First-principles data

CaTa2O6 (space group P42/mnm) by DFT-PBE -> theoretical E_g (direct) 2.610 eV
α-quartz GeO2 (space group P3221) by PBE+D3 -> theoretical E_g (direct) 3.575 eV [expt.: band gap 6.6 eV (hexagonal, quartz type)]
ordered W0.5Mo0.5O3 (space group Pmn21) by r2SCAN0 -> theoretical E_g (direct) 4.447 eV
SnGeSSe (space group R3m), (11-20) surface, 4.0 Å film by HSE06@PBE -> theoretical E_g (direct) 2.067 eV
ordered Sn0.5Si0.5O2 (space group I-4), (100) surface plane, d_slab = 7.9 Å by DFT-PBEsol -> theoretical E_g (direct) 3.133 eV
AgAlCl4 (space group C2/m), sheet, 2 layers by DFT (LDA) -> theoretical E_g (direct) 3.002 eV
Mg2AsCl (space group R3m), (11-20) surface, 6.5 Å film by SCAN -> theoretical E_g (direct) 0.967 eV
Sb2SSeTe (space group R3m) by DFT-HSE06 -> theoretical E_g (direct) 0.956 eV
Sr2ZrTiO6 (space group I4/m), (100) surface plane, d_slab = 11.2 Å by DFT-PBE -> theoretical E_g (direct) 3.035 eV
w-BN (space group P63mc), (10-10) surface plane, d_slab = 15.5 Å by non-SCC DFTB+LJ (tight binding) -> theoretical E_g (direct) 5.379 eV [expt.: BN (hexagonal layered, P63/mmc): smallest direct gap 6.36 eV (film, 300 K, photocurrent excitation spectroscopy)]
In5P3Sb2 (space group R3m) by PBE0 -> theoretical E_g (direct) 0.384 eV
tetragonal PbWO4, (001) surface plane, d_slab = 8.9 Å by PBE0@PBE -> theoretical E_g (direct) 5.173 eV [expt.: bulk PbWO4 (I41/a): optical gap 4.2 eV (room-temperature reflectance maximum)]